First-principles data

Calculations on Li4AgBr5 (No. 139) (at 0.5 GPa) with optB88-vdW yield a calculated bandgap energy of 1.84 eV.
With GGA-PBE, we obtain for anatase TiO2 (-2.25% uniaxial strain parallel to [001]) a calculated bandgap energy of 2.00 eV. Experiment gives unstrained TiO2 (anatase, I41/amd) a band gap of 3.2 eV.
Calculations on Bi2VSbO8 (No. 82) with HSEsol yield a calculated bandgap energy of 3.50 eV.
Calculations on SnGeSi2O8 (No. 1) (biaxial ε_∥ = -1.2%, (001) plane) with r²SCAN yield a calculated bandgap energy of 3.78 eV.
With HSE06@PBE, we obtain for rock salt KCl (No. 225) (at 1 GPa) a calculated bandgap energy of 6.64 eV. When KCl (Fm-3m) at ambient pressure is measured, the band gap is 8.68 eV (from Wannier series limit, n=1 and 2 lines, optical exciton series).
With GLLB-SC, we obtain for B3PAsSb (No. 156) a calculated bandgap energy of 0.79 eV.
Calculations on YPO4 (I41/amd) (on the lattice of YAsO4) with DFT-LDA yield a calculated bandgap energy of 5.21 eV. In experiments on unstrained YPO4 (I41/amd), the optical gap is 8.55 eV (powder, 7 K, exciton peak in VUV luminescence excitation spectrum).
Calculations on Tl3ClBr2 (No. 187) ([0001]–[1-100] shear strain: +1.12%) with GGA-PBEsol yield a calculated bandgap energy of 1.64 eV.